## Ba2CuSbI2 (R3m)
r²SCAN+rVV10 results
volume: 38.5 A^3/atom

## rubidium hafnium chloride (P-3m1)
hybrid DFT (HSE06) results
calculated minimum direct band gap: 5.40 eV

## Ge(NH2)2 (C2/c)
hybrid DFT (HSE06) results
calculated electronic band gap: 1.73 eV

## TlSbP2Se6 (P2_1)
G0W0 with spin-orbit coupling results
calculated electronic band gap: 2.27 eV
observed: band gap = 1.68 eV (powder, diffuse reflectance)

## Pd4CdAl3 (Im-3m), wavelength: 633, thickness: 10
PBEsol, from the optical spectrum results
plasma frequency of the conduction electrons: 7.41 eV

## MgIn2F4 (I4/mmm)
hybrid DFT (HSE06) results
calculated electronic band gap: 3.38 eV

## LiAl2B4 (Immm)
DFT (r2SCAN) results
enthalpy of formation: -0.18 eV atom⁻¹

## Ba2CuSbF2 (R3m)
hybrid DFT (HSE06) results
calculated minimum direct band gap: 0.88 eV